Within HSEsol, wolframite-type nickel(II) molybdate (remark: not the ground state) is found to have a calculated bandgap of 2.8 eV. Measurements on it find a band gap of 1.7 eV (polycrystal, 295 K, optical reflectance edge).

zircon-type hafnium(IV) silicate was studied in PBEsol, where its calculated bandgap equals 5.4 eV. In the lab, HfSiO4 (amorphous) shows a band gap of 6.0 eV.

Ti2SiO (R3m) was studied in N12, where its calculated bandgap equals 0.0 eV.

Within rVV10, Se2Br (C2/m) is found to have a calculated bandgap of 0.1 eV.

Within HSE06, hexagonal Li5Pt (P-62m) is found to have a calculated bandgap of 0.0 eV.

PtPdAgGa (P4mm) (on the lattice of PtPdAgAl) was studied in PBEsol, where its calculated bandgap equals 0.0 eV.

Within DD-RSH-CAM, monoclinic HgGa2S2Se2 (C2) is found to have a calculated bandgap of 2.5 eV.

tetragonal ordered Ba0.8Ca0.2Te (I4/mmm) (+0.8% isotropic strain within the (110) plane) was studied in HSE06, where its calculated bandgap equals 2.3 eV.

Within DSH, tetragonal Pb4SnTe5 (I4/mmm) is found to have a calculated bandgap of 0.7 eV. Measurements on Pb0.8Sn0.2Te (alloy, Fm-3m) find a band gap of 0.21 eV (300 K, p-type, near-surface region, from extrapolation of capacitance curve, electrolyte capacitance-voltage).

Within HSE06, tetragonal Mg2Cd3ZnSe6 (P-4m2) is found to have a calculated bandgap of 2.2 eV.

Within PBEsol, CeScSi (I4/mmm) (-3% biaxial strain in the (001) plane, other dimensions held) is found to have a calculated bandgap of 0.0 eV.

tetragonal Al4NAs2Sb (I-4) was studied in HSE06, where its calculated bandgap equals 0.7 eV.

triclinic ordered MgSi0.75Ge0.25N2 (P1) (uniaxial strain ε = -1.2% along [010]) was studied in optB88-vdW, where its calculated bandgap equals 3.9 eV.

tetragonal ordered Mg0.5Cd0.25Zn0.25Te (I-4) was studied in r2SCAN+D4, where its calculated bandgap equals 2.3 eV.

rock-salt magnesium selenide was studied in SOGGA11-X, where its calculated bandgap equals 4.4 eV. In the lab, MgSe (zincblende, F-43m) shows a band gap of 4.0 eV.

orthorhombic ordered YSc0.5In0.5N2 (Cmmm) (uniaxial strain ε = -1% along [010]) was studied in RS-DDH, where its calculated bandgap equals 1.6 eV.

Within PBEsol, monoclinic Zn5NiO6 (C2/m) is found to have a calculated bandgap of 0.4 eV.

In2GaAlSe4 (C2) was studied in LDA, where its calculated bandgap equals 1.2 eV.

Within DD-PBE0, monoclinic CaZn2PBr3 (Pm) is found to have a calculated bandgap of 3.4 eV.

γ-molybdenum monocarbide (+1% isotropic strain within the (10-10) plane) was studied in HSE06, where its calculated bandgap equals 0.0 eV. In the lab, unstrained MoC (phase not stated) shows a band gap of 0 eV (a metal, no gap).

Within HSE06, rhombohedral Zr2VAl3 (R-3m) (uniaxial strain ε = +2.4% along [0001]) is found to have a calculated bandgap of 0.0 eV.

monoclinic ZrSe2Br2 (C2/m) (-1.2% isotropic strain within the (001) plane) was studied in HSE06+D3, where its calculated bandgap equals 2.1 eV.

cubic LiTaIrAl (F-43m) was studied in LDA (VWN), where its calculated bandgap equals 0.4 eV.

SrMgZrPt2 (I-4m2) was studied in optB86b-vdW, where its calculated bandgap equals 0.0 eV.